compound; symmetry; system; theory; remark; atomic volume [Å³/atom]; lab value
tetragonal Hf2Sn; I4/mcm, #140; -; OFR2; -; 21.6; -
cubic BaLaO6Sc2; Fm-3m, #225; -; OFR2; -; 13.7; -
trigonal Ga2InN3; P3m1, #156; -; r²SCAN; -; 12.7; -
La2Ni3PdAs4; C222; -; GGA-PBEsol; -; 17.3; -
tetragonal Mg2O4Si; I-42d, #122; under 3 GPa; rigid-ion Morse (force field); doubtful: it relaxed to a cell whose proportions differ from the given one's by over 8%; 11.3; Mg2O4Si (Pnma) at ambient pressure: volume 10.37 Å³/atom (295 K, diffraction)
orthorhombic Al2NiSc; Cmcm, #63; -; HISS; -; 15.7; -
rhombohedral In2SSe2; R-3m, #166; -; PET-OMAD-S+D3(BJ) (machine-learned potential); -; 22.6; -
trigonal Ga2GeRh2; P-3m1, #164; -; r²SCAN+D3(BJ)-ATM; -; 15.4; -
orthorhombic AsGeHgP; I2_12_12_1, #24; -; LDA; -; 23.3; -
rhombohedral CNVW; R-3m, #166; -; SevenNet-l3i5 (machine-learned potential); -; 9.7; -
triclinic AtS; P-1, #2; -; LDA; doubtful: it relaxed to a cell whose proportions differ from the given one's by over 8%; 35.6; -
SrPb2SnO; P4/mmm; -; GGA-PBEsol; -; 25.0; -